According to PBE0, cubic perovskite cesium calcium chloride (space group Pm-3m) has a computed direct band gap of 7.64 eV. At the HSE06+D3 level, tetragonal BaC2 (space group I4/mmm) shows a computed direct band gap of 3.36 eV. At the G₀W₀@HSE06 level, rock-salt calcium selenide (space group Fm-3m) (using the r2SCAN-rVV10 relaxed structure) shows a computed direct band gap of 5.08 eV. As measured, it has a smallest direct gap of 4.9 eV. According to LDA, Ga<sub>4</sub>Pb<sub>4</sub>GeS<sub>12</sub> (space group P-42<sub>1</sub>c) has a computed direct band gap of 2.10 eV. In the lab, it shows a band gap of 2.35 eV (optical spectrum). According to HISS, HgTlCl<sub>3</sub> (space group Pnma) (using the r2SCAN-rVV10 relaxed structure) has a computed direct band gap of 3.88 eV. As measured, it has a band gap of 2.74 eV (single crystal, 292 K, optical absorption edge). According to revPBE, CaMn2O4 (space group Pbcm) has a computed direct band gap of 2.06 eV. At the HSE06, corrected for spin-orbit coupling level, double perovskite tricalcium tungstate shows a computed direct band gap of 4.90 eV. According to PBEsol, BaSrTi2O6 (space group Fm-3m) has a computed direct band gap of 1.82 eV. Experimentally, BaSrTi2O6 (alloy, Pm-3m) has a smallest direct gap of 3.96 eV (film, optical transmittance). At the revTPSS level, tungsten tetrachloride (WCl<sub>4</sub>) (space group C2/m) shows a computed direct band gap of 0.52 eV. At the TASK level, In<sub>2</sub>BaO<sub>4</sub> (space group P2<sub>1</sub>/c) (structure from r2SCAN relaxation) shows a computed direct band gap of 2.72 eV. In the lab, it shows a band gap of 2.8 eV (monoclinic, powder, diffuse reflectance). According to G₀W₀@PBE, WCaSr<sub>2</sub>O<sub>6</sub> (space group P2<sub>1</sub>/c) (structure from r2SCAN relaxation) has a computed direct band gap of 5.08 eV. In experiments on it, the band gap is 3.51 eV (double perovskite, powder, optical gap quoted from earlier work). At the AM05 level, Ba6BiB3S12 (space group P21/c) shows a computed direct band gap of 2.48 eV. At the vdW-DF3-opt2 level, tetragonal BaTiO3 (space group P4mm) shows a computed direct band gap of 2.22 eV. Measurements on it find a smallest direct gap of 3.05 eV (298 K, optical absorption). At the vdW-DF3-opt2 level, zircon dysprosium vanadate (remark: 4f levels left out) shows a computed direct band gap of 2.88 eV. In the lab, it shows a band gap of 3.65 eV (powder, diffuse reflectance). According to r2SCAN0, Ba<sub>5</sub>B<sub>3</sub>O<sub>9</sub>F (space group Pnma) (structure from r2SCAN relaxation) has a computed direct band gap of 6.70 eV. When Ba5B3O9F (Pnma) is measured, the optical gap is 5.3 eV (orthorhombic, Sr5(BO3)3F type, single crystal, 300 K, optical absorption). According to SCAN, BiVO<sub>8</sub>Se<sub>2</sub> (space group P2<sub>1</sub>/c) has a computed direct band gap of 2.72 eV.